Calculated properties

DFT-r2SCAN run on L21 Co2TiSn finished: volume = 13.9 Å³ per atom; vs expt.: volume 13.91 Å³/atom (diffraction)
r2SCAN shifted to the HSE06 gap run on Nb4SiSe8 [R3m] finished: refractive index at 589 nm (across c) = 3.33, refractive index at 589 nm (along c) = 3.39